Formula, Symmetry, Method, Remark, Volume [Å³ per atom], experimental value
MgPb3O4, "I4mm, tetragonal", rev-vdW-DF2, -, 19.5, -
ordered TaAs1.5P0.5, "C2/m, monoclinic", MACE-MPA-0 (machine-learned potential), -, 17.7, -
TaNbC, "P3m1, trigonal", DFT (PBE), -, 14.0, -
ordered Ba0.1Sr0.1Ca0.8, "P4/m, tetragonal", DFT (PBEsol), -, 43.3, -
face-centered cubic Pt, -, DFT (PBE), -, 15.6, volume = 15.09 Å³/atom (diffraction)
CsPbCl2Br, P4/mmm, PBE+D3, -, 38.9, -
Y3Ti5CdSi6, "P31m, trigonal", PET-OMat-S (machine-learned potential), -, 21.2, -
CdH2, "Fm-3m, cubic", r2SCAN meta-GGA, -, 10.8, -
ordered Hf0.5Ti0.5S2, "P2/m, monoclinic", rev-vdW-DF2, -, 20.1, -
B1 NaCl, -, DFT (PBEsol), -, 22.0, "volume = 22.43 Å³/atom (298 K, diffraction)"
ordered MoSe0.5S1.5, "Cm, monoclinic", GFN1-xTB (tight binding), doubtful: it relaxed to a cell whose proportions differ from the given one's by over 8%, 18.3, -
K, "Im-3m, cubic", DFT (PBEsol), -, 68.4, "volume = 71.77 Å³/atom (66 K, diffraction)"
moganite (SiO2), -, non-SCC DFTB (tight binding), -, 12.5, "volume = 12.67 Å³/atom (298 K, diffraction)"
MgSc4In2HfO12, "C2, monoclinic", DFT (PBE), -, 14.5, -
AuCuIn8, "C222, orthorhombic", DFT (PBEsol), -, 23.3, -
SiSeS, I212121, PET-OMat-S (machine-learned potential), -, 25.6, -
NbMn, "R-3m, rhombohedral", DFT (PBE), -, 14.9, -
Y2AsPO8, "I-4m2, tetragonal", DFT (PBE), -, 12.9, -
Ta3N5, "Cmcm, orthorhombic", PET-OMAD-S+D3(BJ) (machine-learned potential), -, 12.5, volume = 12.73 Å³/atom (diffraction)
ZrMo2O8, "P-3m1, trigonal", vdW-DF-cx, -, 15.5, ZrMo2O8 (C2/c): volume = 13.00 Å³/atom (diffraction)
Zn2SSe, P3m1, DFT (PBE), -, 21.9, -
ZrO2, P42/nmc, DFT (PBE), -, 11.5, volume = 11.13 Å³/atom (diffraction)
SnSi3GeC5, "C2221, orthorhombic", DFT (PBE), -, 11.9, -
rhombohedral MoS2, -, PBE+D3(BJ), -, 17.2, volume = 17.73 Å³/atom (diffraction)